{"compound": "indium(II) oxide (InO)", "space_group": "Pm-3m", "method": "r²SCAN", "calculated band gap [eV]": 0.00}
{"compound": "MgZnS2", "space_group": "P-4m2", "method": "TASK", "calculated band gap [eV]": 4.43}
{"compound": "La2O5Se2Zr2", "space_group": "I4/mmm", "method": "DD-RSH-CAM with spin-orbit coupling", "calculated band gap [eV]": 3.09}
{"compound": "lutetium carbodiimide (Lu2(CN2)3)", "space_group": "R-3c", "method": "DD-RSH-CAM with spin-orbit coupling", "calculated band gap [eV]": 6.89}
{"compound": "SSeSn", "space_group": "P2_1/c", "method": "DD-r²SCANH with spin-orbit coupling", "calculated band gap [eV]": 2.80, "measured": "SSeSn (alloy, P-3m1): band gap = 1.59 eV (nanostructure, diffuse reflectance)"}
{"compound": "AlCdCuS3", "space_group": "Cm", "method": "TASK", "calculated band gap [eV]": 1.98}
{"compound": "Cu2S2SiTe2Zn", "space_group": "C2", "method": "an optimally tuned hybrid with spin-orbit coupling", "calculated band gap [eV]": 1.84}
{"compound": "GdRhTe", "space_group": "F-43m", "method": "HSE", "calculated band gap [eV]": 0.79}